First-principles data

We ran GGA-PBE on Pb substituting for Al in calcite-type AlBO3 (space group R-3c) (1 in 8) and found that its net magnetic moment of the simulation cell (spin only) is 0.998 μ_B and its maximum spin magnetic moment on a single atom is 0.314 μ_B.
We ran r²SCAN on the V_C^0 defect in rhombohedral C1 Ge1 Pb1 Si1 (space group #160) (28-atom cell, from the pure elements) (remark: doubtful: it includes the strain energy of another functional's geometry) and found that its defect formation enthalpy ΔHf is -0.79 eV.
When CaAl2Si2-type BaCd2As2 (10-11) (13.9 Å film) is calculated with GGA-PBEsol, the valence band maximum below the vacuum level is 4.34 eV.
We ran r²SCAN+SOC on monoclinic Mo5 W2 (001) (space group #12) (5.2 Å film) and found that its workfunction is 3.70 eV.
When tetragonal C2 Ti1 V1 (110) (space group #123) (6.3 Å film) is calculated with GGA-PBEsol, the electronic density of states near the Fermi level (within about 0.2 eV) is 0.280 states/eV per atom.
We ran PBE+D3(BJ) on the H_i^0 defect in 1T-niobium disulfide (under +1% of biaxial strain in the (0001) plane, 27-atom cell) and found that its maximum host-atom displacement Δr_max is 0.406 angstrom.
When the (010) surface of MgZn2O3 (space group Imm2) (14.7 Å film) is calculated with HSE06@PBE, the valence band maximum below the vacuum level is 7.62 eV.
We ran GGA-PBEsol on Au substituting for Pb (site 5 of 5) in Pb5SnS4Se2 (space group P1) (1 in 15) and found that its unit-cell parameter a is 4.147 angstrom, its b is 8.369 angstrom, its lattice parameter c is 9.433 angstrom, its ⟨dNN⟩ (dopant site, 6-fold coordination) is 2.868 angstrom and its relative change in mean atomic volume is -1.548 %.
When Rb4MoSeS3 (space group R3m) is calculated with GGA-PBE, the mass density is 3.194 g/cm3, the average nearest-neighbor distance ⟨dNN⟩ is 2.817 angstrom, the unit-cell parameter a is 9.622 angstrom, the lattice parameter c is 11.92 angstrom, the average distance between each S atom and its closest neighbour is 2.312 angstrom and the average distance between each Se atom and its closest neighbour is 2.493 angstrom.
When Si5Ge3 (space group P-43m) is calculated with Tersoff (force field), the ΔE_mix vs. Fd-3m Si and Fd-3m Ge is 7.872 meV per atom.
When a nanosheet of monoclinic ordered Mg0.5Zn0.5I2 (space group #10) (1 layer) is calculated with PBE+D3(BJ), the cleavage energy is 0.23 J m-2.
When a nanosheet of rhombohedral Br6 Ge1 Mg1 (space group #146) (2 layers) is calculated with PBEsol+D3(BJ) (remark: doubtful), the valence band maximum below the vacuum level is 6.94 eV.
When the Ga_Pb defect in hexagonal Pb1 S2 Ta1 (space group #194) (25% Ga) is calculated with GGA-PBE, the electronic density of states near the Fermi level (within about 0.4 eV) is 0.352 states/eV per atom.
When tetragonal C1 Hf5 P4 (space group #87) is calculated with GGA-PBE, the heat of formation is -1.15 eV atom⁻¹.
We ran GGA-PBEsol on the Cd_Zn^0 defect (site 1 of 2) in monoclinic ordered Mg0.2Cd0.4Zn0.4S (space group #8) (30-atom cell, from the pure elements) and found that its defect formation enthalpy ΔHf is 0.27 eV.
When tetragonal bismuth oxyselenide (100) (space group #139) (3.9 Å film) is calculated with r²SCAN (remark: doubtful: it includes the strain energy of another functional's geometry), the surface energy is 0.40 J m-2.
When the (110) surface of CoAu (space group P4/mmm) (3.9 Å film) is calculated with GGA-PBE, the magnetic moment per atom is 1.01 Bohr magnetons per atom.
We ran HSE06@PBE on the (10-10) surface of MgTe (space group P63mc) (7.9 Å film) and found that its conduction band minimum below the vacuum level is 3.29 eV.
We ran RPBE on trigonal Ca1 Mg2 Sb2 (0001) (space group #164) (22.7 Å film) and found that its conduction band minimum below the vacuum level is 2.72 eV.
We ran r²SCAN+rVV10 on a nanosheet of hexagonal lead bromide (space group #186) (1 layer) and found that its theoretical Eg^dir is 3.605 eV. In experiments on bulk PbBr2 (Pnma), the band gap is 4.1 eV (8 K, two-photon excitation spectroscopy).
We ran PET-MAD-S 1.6 (machine-learned potential) on 1H-CaAlSi (space group P-6m2) and found that its heat of formation is -0.45 eV atom⁻¹.
When a slab cut parallel to the (001) plane of Ag1 Cu1 (about 9 Å thick, with Ir for the outermost Ag) is calculated with LDA (remark: doubtful: the average over energy may be far from the value at the Fermi level itself, and can even change the other way), the electronic density of states near the Fermi level (within about 0.2 eV) is 0.674 states/eV per atom.
When rhombohedral Br3 Cl3 Cs1 K1 Pt1 (space group #160) is calculated with GGA-PBEsol, the theoretical Eg^dir is 1.489 eV.
When the (001) surface of BiAsO4 (space group I41/a) (5.8 Å film) is calculated with SevenNet-0 (machine-learned potential), the surface energy is 0.43 J m-2.